{"formula": "Lu-Pd-Sn compound LuPdSn", "sg": "P-62m", "xc": "PBEsol+U+SOC", "theoretical bandgap [eV]": 0.00}
{"formula": "Li3O", "sg": "P-31m", "case": "on the lattice of Ag3O", "xc": "r²SCAN", "average nearest-neighbor distance ⟨d_NN⟩ [Å]": 1.903, "⟨d_NN⟩ (Li site, 2-fold coordination) [Å]": 1.903}
{"formula": "Sc-Co-In compound Sc3CoIn2", "sg": "P4/mmm", "xc": "HSE", "compression modulus [GPa]": 79}
{"formula": "Sr-Mg-Pt compound SrMg2Pt", "sg": "R3m", "xc": "r²SCAN", "resistivity ρ at 300 K [micro-ohm cm]": 19.1}
{"formula": "hafnium indium nitride (HfIn3N4)", "sg": "Pm-3m", "xc": "GFN1-xTB (tight binding)", "cell volume per atom [Å3/atom]": 14.6}
{"formula": "Sc-Cu compound ScCu5", "sg": "F-43m", "xc": "MACE-MPA-0 (machine-learned potential)", "compression modulus [GPa]": 113}
{"formula": "GaAlInBP4", "sg": "Pm", "xc": "HSE", "cell volume per atom [Å3/atom]": 19.2}
{"formula": "Hf-Pt-Ni-Zn compound HfPtNiZn", "sg": "F-43m", "xc": "GGA-PBEsol", "cell volume per atom [Å3/atom]": 14.8}
{"formula": "Ir-In-Al compound Ir3In2Al", "sg": "P4/mmm", "xc": "r²SCAN", "lowest optical phonon frequency at Γ (imaginary shown as negative) [cm⁻¹]": 62.89}
{"formula": "BaSrGa4S4Se4", "sg": "C222", "case": "at 4 GPa", "xc": "PET-OMAD-S (machine-learned potential)", "cell volume per atom [Å3/atom]": 23.3}
{"formula": "EuSnSeTe", "sg": "R-3m", "xc": "TASK", "net spin moment [μB/atom]": 1.75}
{"formula": "HfTaPt10", "sg": "C2/m", "case": "-3% biaxial strain in the (001) plane", "xc": "r²SCAN+D3(BJ)", "N(E) within ~0.4 eV of E_F [states/eV per atom]": 0.677}
{"formula": "ZrSiO4", "sg": "F-43m", "xc": "r²SCANh", "theoretical E_g (direct) [eV]": 6.236}
{"formula": "Cu-Al compound Cu2Al3", "sg": "P-3m1", "xc": "r²SCAN-L", "N(E) within ~0.2 eV of E_F [states/eV per atom]": 0.233}
{"formula": "titanium germanide (Ti2Ge)", "sg": "I4/mmm", "xc": "HSE", "N(E) within ~0.2 eV of E_F [states/eV per atom]": 0.438, "mean magnitude of the group velocity on the Fermi surface [10⁵ m/s]": 2.704}
{"formula": "Ca2AgSn", "sg": "P4/mmm", "xc": "GGA-PBEsol", "cell volume per atom [Å3/atom]": 25.5}
{"formula": "Al2PSb", "sg": "P3m1", "case": "+3% [11-20] uniaxial strain, lateral dimensions fixed", "xc": "r²SCAN", "strain energy [meV atom⁻¹]": 8.203, "uniaxial stress σ (positive in tension) [GPa]": 3.460}
{"formula": "In5AlP4Sb2", "sg": "P3m1", "case": "under uniaxial strain of +0.75% in the [1-100] direction", "xc": "GGA-PBEsol", "cell volume per atom [Å3/atom]": 27.4}
{"formula": "Ta-Cr compound Ta5Cr", "sg": "P-3m1", "xc": "r²SCAN", "remark": "without LO-TO splitting", "highest Γ-point phonon frequency [cm⁻¹]": 214}
{"formula": "AlB2N3", "sg": "Cm", "case": "under 4 GPa pressure", "xc": "HSE", "theoretical E_g (direct) [eV]": 4.620}
{"formula": "Ti2N2O", "sg": "Fmmm", "xc": "HSE", "theoretical bandgap [eV]": 1.75}
{"formula": "calcium bromide (CaBr4)", "sg": "P-1", "xc": "HSE", "theoretical bandgap [eV]": 2.96}
{"formula": "lead zinc oxide (PbZn3O4)", "sg": "P-4m2", "xc": "BLYP", "ΔE_f [eV per atom]": -1.34}
{"formula": "La-Ag-Mg-In compound LaAgMgIn4", "sg": "P4/mmm", "xc": "GGA-PBEsol", "cell volume per atom [Å3/atom]": 24.6}
{"formula": "beryllium mercury cadmium sulfide (BeHgCdS3)", "sg": "Imm2", "xc": "GGA-PBEsol", "remark": "without LO-TO splitting", "highest Γ-point phonon frequency [cm⁻¹]": 514}
{"formula": "barium tin telluride (BaSn2Te3)", "sg": "C2/c", "xc": "r²SCAN", "⟨d_NN⟩ (Te site, 2-fold coordination) [Å]": 2.934}
{"formula": "yttrium scandium carbide (YScC)", "sg": "P2/m", "case": "under uniaxial strain of +2.4% in the [010] direction", "xc": "r²SCAN", "cell volume per atom [Å3/atom]": 20.7}
{"formula": "zirconium arsenide (ZrAs)", "sg": "R3m", "xc": "SevenNet-0 (machine-learned potential)", "cell volume per atom [Å3/atom]": 20.7, "experimental value": "ZrAs (P63/mmc): volume 20.16 Å³/atom (diffraction)"}
{"formula": "monoclinic NiWO4", "case": "(100) biaxial strain, ε = +3%", "xc": "HISS", "remark": "not the ground state", "net spin moment [μB/atom]": 0.33}
{"formula": "Mg-Cu-Ga compound Mg4CuGa", "sg": "I422", "xc": "HSE", "N(E) within ~0.2 eV of E_F [states/eV per atom]": 0.341, "shear modulus (VRH average) [GPa]": 19.40, "Hill Young's modulus E_H [GPa]": 51.56, "elastic constant C11 [GPa]": 68.51, "elastic constant C12 [GPa]": 60.22, "elastic constant C13 [GPa]": 28.44}
{"formula": "Ge5STe4", "sg": "R-3m", "xc": "GGA-PBEsol", "shear modulus (VRH average) [GPa]": 45.82, "Hill Young's modulus E_H [GPa]": 109.1, "elastic constant C11 [GPa]": 116.1, "elastic constant C12 [GPa]": 23.57, "elastic constant C13 [GPa]": 38.35, "elastic constant C33 [GPa]": 95.46}
{"formula": "NaCd2AlSe3S", "sg": "Cm", "xc": "GGA-PBEsol", "cell volume per atom [Å3/atom]": 26.2}